Simulation summary

SrAu2SnS4 in I222, (010) surface, 15.2 Å film by DFT (r2SCAN) → electron affinity 4.1 eV
orthorhombic tin monoselenide in Pnma, freestanding sheet, number of layers: 3 by r2SCAN+rVV10 → electron affinity 3.6 eV [experiment: SnSe (orthorhombic (GeS-type, Pnma)): electron affinity = 4.03 eV ((100) face, photoemission plus optical absorption)]
Pb5SSe4 in I4/m, (110) surface, 13.6 Å film by DFT (LDA) → electron affinity 4.1 eV
Cd2ZnSeTe2 in I-4m2, (100) surface, 11.0 Å film by hybrid DFT (HSE06) → electron affinity 3.7 eV
F6MgMn2 (0001) in R-3, slab thickness = 15.2 Å by DFT (PBEsol) (remark: doubtful: the cell's symmetry or starting geometry may have kept it from a lower structure) → electron affinity 4.3 eV
Cl2CuK, slab cut parallel to the (11-20) plane, slab thickness of about 10 Å, surface indexed in the ordered cell by DFT (r2SCAN) → electron affinity 1.9 eV
EuHBr (europium hydride bromide) in P4/nmm, (100) face, slab thickness = 10.1 Å by hybrid DFT (HSE06) → electron affinity 1.5 eV
cotunnite lead(II) chloride (001), slab thickness = 14.9 Å by DFT (PBEsol) → electron affinity 4.3 eV
Cd2HgMg2S5 (010) in Cm, slab thickness = 6.1 Å by rSCAN → electron affinity 3.8 eV
BaZnOS (barium zinc oxysulfide) in Pca21, (100) face, slab thickness = 12.5 Å by vdW-DF3-opt1 → electron affinity 2.6 eV
Cd3Hg2Se5 in R3m, (11-20) surface, 6.5 Å film by hybrid DFT (HSE06) → electron affinity 4.1 eV
HfGeO4 (hafnium germanate) in I41/amd, (100) face, slab thickness = 10.0 Å by r2SCAN+D3(BJ)-ATM → electron affinity 3.6 eV
Al3Ga2P5 (100) in C2, slab thickness = 4.3 Å by PBEsol+D3(BJ) → electron affinity 4.4 eV
ScTaO4 (scandium tantalate) in P21, (001) face, slab thickness = 15.4 Å by DFT (PBEsol) → electron affinity 1.3 eV
Al2SSe2 in Imm2, (110) surface, 10.8 Å film by DFT (LDA) → electron affinity 4.2 eV
F7Lu2Tl (100) in Cmmm, slab thickness = 6.9 Å by hybrid DFT (HSE06) → electron affinity 2.1 eV
Ag2GeHgS2Te2 (110) in Fmm2, slab thickness = 15.0 Å by DFT (LDA) → electron affinity 4.7 eV
B3PAsSb in Cm, (010) surface, 8.5 Å film by DFT (r2SCAN) → electron affinity 4.7 eV
Al2As3Ga (11-20) in P3m1, slab thickness = 8.0 Å by DFT (r2SCAN) → electron affinity 4.1 eV
AsKRb2 (0001) in P63/mmc, slab thickness = 10.7 Å by HSE12s → electron affinity 1.5 eV
HgTe3Zn2 (100) in I-4m2, slab thickness = 6.6 Å by HSE12 → electron affinity 3.4 eV
BaCl4Pb (101) in P4/mmm, slab thickness = 4.1 Å by DFT (PBEsol) → electron affinity 3.7 eV
GeSiSn2 (001) in P21/m, H-terminated 7.0 Å slab by HSE12s → electron affinity 3.7 eV
Pt3S4Se4V in Pm, freestanding sheet, number of layers: 2 by HSE06+D3 (remark: doubtful) → electron affinity 5.1 eV
CaO3 in Aea2, (100) surface, 11.3 Å film by PBEsol+D3(BJ) → electron affinity 2.3 eV
Br6Ca2Pb, S substituting for Br (next to 1 Ca and 2 Pb) in a sheet, 1 in every 18 substituted by DFT (r2SCAN) → electron affinity 6.7 eV
MnSbSe2Br in Pnma, (001) surface, 12.7 Å film by hybrid DFT (HSE06) (remark: not the ground state) → electron affinity 4.2 eV
PbCdSnTe3 in Imm2, (010) surface, 12.6 Å film by hybrid DFT (HSE06) → electron affinity 4.1 eV
RbLiPbCl6 in P312, (11-20) surface, 13.2 Å film by HSEsol → electron affinity 6.0 eV
CsLaSTe in R3m, (11-20) surface, 6.7 Å film by hybrid DFT (HSE06) → electron affinity 2.1 eV
NiAs-type magnesium telluride (11-20) in P63/mmc, slab thickness = 10.5 Å by TASK → electron affinity 2.7 eV
BiFS in Pnma, freestanding sheet, number of layers: 3 by vdW-DF2 → electron affinity 4.5 eV